First-principles data

SnPbSi4Ge6 (Pm), -4.5% biaxial strain in the (010) plane; LAK; density of electronic states g(E) within roughly 0.4 eV on either side of the Fermi level: 0.034 states/eV per atom
cubic SrTiO$_{3}$, at 5 GPa; rev-vdW-DF2; conduction-band effective mass: 0.54 mₑ [observed: SrTiO3 (Pm-3m): electron mass 1.5 mₑ (a cyclotron mass, at a low temperature, by quantum oscillations, on electron-doped single crystals)]
CuAu-I-type PtMn, +3% uniaxial strain along [001]; r2SCAN meta-GGA (remark: doubtful: the run may have ended in a false, metastable or unconverged electronic or spin state); density of electronic states g(E) within roughly 0.4 eV on either side of the Fermi level: 0.385 states/eV per atom; largest atomic spin magnetic moment: 3.896 Bohr magnetons [observed: unstrained PtMn (P4/mmm): ordered moment 4.3 μB (for Mn, at room temperature)]
WTaCSi (R3m, No. 160); r2SCAN meta-GGA; density of electronic states g(E) within roughly 0.2 eV on either side of the Fermi level: 0.694 states/eV per atom; mean carrier speed at the Fermi energy: 4.350 10⁵ m/s